DFT results

* keatite (silica), chromium incorporated on the silicon sublattice (Cr_Si) (site 1 of 2), 1 in 12: TM total spin magnetic moment of the cell 2.006 μB, largest local magnetic moment (spin contribution) 1.696 μB
* Ga₄AlP₅ in R3m: HSEsol calculated energy gap 2.16 eV
* BaScAgSe₃ in P2₁/m: DFT-HSE06 mean atomic volume 26.0 Å³ per atom
* (100) Ag₃CuIn surface in Pnma, 13.9 Å film: vdW-DF2 (remark: doubtful) density of states N(E) averaged over approximately EF ± 0.2 eV 0.319 states/eV per atom
* Sc3In3AlN7 in R3m, neutral N vacancy (site 3 of 7), 42-atom cell: DFT-r2SCAN average outward displacement of the defect's nearest neighbors 0.087 angstrom, maximum displacement of a host atom from its unrelaxed position 0.091 angstrom
* Ca₃Y₃P₃Te₂S in Cm: DFT-r2SCAN mean atomic volume 26.1 Å³ per atom
* (101̄0) La₃BiSe₂ surface in P3̄m1, 3.8 Å film: r2SCAN+D3(BJ)-ATM E_surf 1.05 J/m^2
* (010) gadolinium niobate surface in P2/c, 10.9 Å film: MACE-MPA-0+D3(BJ) (machine-learned potential) E_surf 1.43 J/m^2
* Ga5Al3N6As2 in P3m1, neutral As-on-Ga antisite (site 5 of 5), 48-atom cell: r2SCAN+SOC density of states N(E) averaged over approximately EF ± 0.4 eV 0.077 states/eV per atom
* (110) RhIn₂ surface in Fm3̄m, 11.1 Å film: DFT-r2SCAN average nearest-neighbor distance 2.698 angstrom, z_max − z_min of the slab's atomic positions 8.939 angstrom, minimum distance between any two atoms 2.666 angstrom
* (100) Sc₅Al₃ surface in I4/mmm, 6.5 Å film: DFT-r2SCAN E_vac − EF 3.36 eV
* (100) SrCa₂Ga₂ surface in I4/mmm, 12.1 Å film: r2SCAN+SOC (remark: doubtful: it includes the strain energy of another functional's geometry) E_surf 0.57 J/m^2
* LaPdGa in P6̄m2, indium incorporated on the gallium sublattice (In_Ga), 1 in 12: optB88-vdW (remark: doubtful: it includes the strain energy of another functional's geometry) substitutional energy 0.45 eV
* (100) Sr₂Ir₂Sn surface in C2/c, 9.9 Å film: MS0 calculated energy gap 0.00 eV
* Co₃Se₄O₁₀Cl₂ in C2/m, iron incorporated on the cobalt sublattice (Fe_Co) (site 2 of 2), 1 in 6: DFT-HSE06 (remark: doubtful) calculated widest gap in the density of states around EF 2.963 eV
* LuSbO₄ in P4/nbm: DFT-PBEsol mean atomic volume 11.9 Å³ per atom
* WMo₂S₃Te₃ in Cm: optPBE-vdW directionally averaged hole effective mass (harmonic mean) 0.975 m₀
* YPdBi2 in P4/nmm, (101) surface, 8.2 Å film: DFT-PBEsol E_vac − EF 4.23 eV
* strontium dithionate in R3, ultrathin sheet, 4 layers: HSE06+D3 cleaving energy 0.10 J/m^2
* BiNiF6 in R-3, Cd substituting for Ni, 1 in 4: MS0 (remark: doubtful) spin polarization around the Fermi energy 21.07 %, total spin magnetic moment of the cell 2 μB
* (100) RaBe₂P₂ surface in I4/mmm, 9.4 Å film: DFT-PBEsol EA 3.79 eV
* GeS2 in P42/nmc: rVV10 unit-cell edge length a 3.542 angstrom, lattice parameter c 10.87 angstrom [measured: a = 3.469, c = 10.975 Å (powder, Rietveld refinement)]
* (112̄0) Mo₂CoNi₂Si₄ surface in P3̄m1, 7.5 Å film: DFT-PBEsol calculated energy gap 0.00 eV
* TaVO₅ in Pnma, aluminum incorporated on the vanadium sublattice (Al_V), 1 in 4: DFT-r2SCAN unit-cell edge length a 11.94 angstrom, b-axis lattice constant 5.556 angstrom, lattice parameter c 6.979 angstrom, average distance from the dopant site to its 4 nearest neighbors 1.741 angstrom, per-atom volume change ΔV/V0 0.512 %